Computed values

compound & symmetry & case & functional & remark & result & experimental value \\
\hline
2H-WS2 & P63/mmc & neutral W vacancy, under +2.4% of biaxial strain in the (0001) plane, 24-atom cell & DFT (PBE) & - & maximum spin magnetic moment on a single atom 0.000 Bohr magnetons & - \\
VNbCN & P3m1, no. 156 & (11-20) slab, 8.7-Å-thick slab & DFT (PBEsol) & - & electron work function 3.96 eV & - \\
HfZr2N3 (hafnium zirconium nitride) & P-3m1, no. 164 & (10-10) slab, 5.5-Å-thick slab & DFT-LDA & - & mean density of states in a window of roughly ±0.2 eV centred on E_F 0.518 states/eV per atom & - \\
NbMoAs2 & P-6m2 & (11-20) surface, 9.5 Å film & DFT-LDA & - & mean density of states in a window of roughly ±0.2 eV centred on E_F 0.743 states/eV per atom & - \\
MgSn5O6 (magnesium tin oxide) & Pm, no. 6 & - & HSE06@PBE & - & calculated E_g 1.11 eV & - \\
GaAl2P3 (gallium aluminum phosphide) & I-4m2, no. 119 & (100) slab, 3.9-Å-thick slab & DFT (PBE) & - & VBM depth below vacuum 5.88 eV & - \\
Ni3Sn4 & C2/m & - & PET-OMat-S (machine-learned potential) & - & volume 18.2 Å³/atom & volume 17.86 Å³/atom (diffraction) \\
Ta2PdS6 & C2/m & sheet, 1 layer & rev-vdW-DF2 & - & heat of formation -0.91 eV atom⁻¹ & - \\
GeBiSbTe4 & - & sheet & DFT (PBEsol) & - & electron affinity χ 4.29 eV & - \\
pyrochlore La2Ti2O7 & Fd-3m, no. 227 & antimony-on-titanium substitution (SbTi), substitution level 1/8 & DFT (PBEsol) & - & a 10.43 Å; mean dopant-site bond length (CN = 6) 2.087 Å; change in cell volume per atom 1.671 % & - \\
Fe2PCl & P4mm, no. 99 & 2D slab, 1L & rev-vdW-DF2 & - & mean density of states in a window of roughly ±0.2 eV centred on E_F 0.743 states/eV per atom; near-E_F spin polarization -2.59 %; maximum spin magnetic moment on a single atom 2.182 Bohr magnetons & - \\
ordered W0.5Mo0.5Te2 & C2/m, no. 12 & - & rev-vdW-DF2 & - & mean interlayer distance 7.040 Å & - \\
Ge2SiC & P3m1, no. 156 & (11-20) slab, 7.1-Å-thick slab & DFT-LDA & - & E_surf 0.89 J/m^2 & - \\
In2Ga5As7 (indium gallium arsenide) & P1, no. 1 & neutral arsenic vacancy (VAs) (site 2 of 7), 28-atom simulation cell, with respect to the elemental phases & DFT (PBE) & doubtful & formation energy E_f 2.66 eV & - \\
Li6SiWS8 & P-42m & neutral S vacancy (4-fold site), 32-atom cell & DFT (PBE) & - & mean outward relaxation of the nearest neighbours around the defect 0.513 Å; maximum host-atom displacement 0.596 Å & - \\
YTaO4 (yttrium tantalum oxide) & P2_1, no. 4 & (100) slab, 10.2-Å-thick slab & DFT (PBEsol) & - & electron affinity χ 3.88 eV & - \\
Ga3AlN4 & P3m1 & - & DFT (PBEsol) & - & calculated E_g 2.03 eV & Al0.25Ga0.75N (alloy, amorphous): optical gap 4.1 eV (film, from transmission cutoff near 300 nm, UV-visible transmission) \\
Bi3InS3Se3 & Cm, no. 8 & phosphorus-on-selenium substitution (PSe) (next to 6 Bi), substitution level 1/9 & HSE06 hybrid DFT & doubtful & total magnetic moment per cell 0.500 Bohr magnetons; maximum spin magnetic moment on a single atom 0.077 Bohr magnetons & - \\
ordered InSe0.75S0.25 & P3m1, no. 156 & neutral selenium vacancy (VSe) (site 1 of 3), 32-atom simulation cell, with respect to the elemental phases & DFT-LDA & doubtful: it includes the strain energy of another functional's geometry & formation energy E_f 2.44 eV & - \\
ScSb3Se4Te2 & Cm, no. 8 & neutral selenium vacancy (VSe) (next to 3 Sb and 3 Sc), 30-atom supercell & PBEsol0 & - & calculated widest band gap in the vicinity of the Fermi level 1.083 eV; calculated HOMO-LUMO gap 1.083 eV & - \\
GeSi7 & R3m & neutral Si vacancy (site 3 of 7), 32-atom cell, Ge-rich & DFT-LDA & doubtful: it includes the strain energy of another functional's geometry & formation energy E_f 2.66 eV & - \\
intermetallic Y2Hf2Zr3Ti & Fmm2, no. 42 & - & PET-OMat-S (machine-learned potential) & - & compression modulus 73 GPa & - \\
ordered In0.25Ga0.75Sb & P-4m2, no. 115 & neutral gallium on the indium site (GaIn), 32-atom simulation cell, with respect to the elemental phases & r2SCAN meta-GGA & - & formation energy E_f -0.03 eV & - \\
ordered Mg0.5Zn0.5O & R-3m, no. 166 & gallium-on-zinc substitution (GaZn), substitution level 1/7 & DFT (PBE) & - & a 3.060 Å; cell parameter along the c axis 14.90 Å; mean dopant-site bond length (CN = 6) 2.118 Å; change in cell volume per atom 1.824 % & - \\